DFT results

1. AgCd3InTeSe4 (Cm, no. 8), (010) facet: r2SCAN+rVV10 surface energy 0.5 J/m2
2. MnCo6Ir2 (P-31m, no. 162): DFT-r2SCAN largest atomic moment 3.29 μB, magnetisation 1.68 T, size of the spin polarisation at Fermi level 67 %, lead of parallel spins over the best other order 46 meV per magnetic atom
3. Cs5Na4Te4 (I4/mmm, no. 139): r2SCAN+rVV10 formation energy -1.1 eV/atom
4. HfW4C5 (P63/mmc): DFT-r2SCAN formation energy -0.3 eV/atom
5. GaTaO4 (I4_1md, no. 109): DFT-r2SCAN density 8.03 g/cm³, cohesive energy 6.34 eV/atom
6. trippkeite CuAs2O4: DFT-r2SCAN volume 15 Å³/atom; vs measured: volume = 14.69 Å³/atom (diffraction)
7. Mg3CdV4F16 (Immm), (100) surface: r2SCAN+U ionization energy 4.5 eV
8. Ca2TaRu2 (I4/mmm, no. 139): DFT-r2SCAN volume 21 Å³/atom
9. Cd4B6O13 (I-43m, no. 217): DFT-r2SCAN shear modulus 70 GPa, Young's modulus 187 GPa
10. Na3MnO4 (Pmn21): DFT-r2SCAN volume 14 Å³/atom
11. YInNHS2 (R-3m, no. 166), (0001) facet: HSE06, as a correction to r2SCAN ionisation energy by HSE06 7.48 eV, electron affinity by HSE06 4.30 eV
12. VCoSb (Pmm2, no. 25): DFT-r2SCAN largest atomic moment 1.80 μB, magnetisation 0.24 T, size of the spin polarisation at Fermi level 100 %; vs measured: VCoSb (C1b, F-43m): saturation moment per atom = 0.06 μB (annealed at 850 C, weak itinerant ferromagnet, static magnetization)
13. GeWO4 (P2_1/c, no. 14), temperature: 300: DFT-r2SCAN lattice thermal conductivity in its best direction at 300 K by the Boltzmann equation in r2SCAN 5.61 W/(m K), mean lattice thermal conductivity with one isotope of each element at 300 K by the Boltzmann equation in r2SCAN 4.74 W/(m K), share of the heat-carrying phonons' scattering that is by four-phonon collisions at 300 K by the Boltzmann equation in r2SCAN 5.7 %, free path beyond which half of the heat is carried at 300 K by the Boltzmann equation in r2SCAN 56.8 nm, lattice thermal conductivity along a at 300 K by the Boltzmann equation in r2SCAN 3.97 W/(m K), lattice thermal conductivity along b at 300 K by the Boltzmann equation in r2SCAN 5.61 W/(m K)
14. NiPt2Al3 (P-3m1): DFT-r2SCAN net magnetic moment 0.0 μB/atom
15. La2S3 (I-42d): DFT-r2SCAN mean surface energy of the equilibrium shape 0.72 J/m², share of the equilibrium shape on its main form of face 36 %, flatness of the equilibrium shape 1.03, elongation of the equilibrium shape 1, sphericity of the equilibrium shape 0.96, formation energy of a 5 nm particle -2.356 eV per atom
16. Ti3TaVO11 (P2_1/m, no. 11), (001) facet: r2SCAN+rVV10 semilocal ionisation energy 9.04 eV, semilocal electron affinity 7.95 eV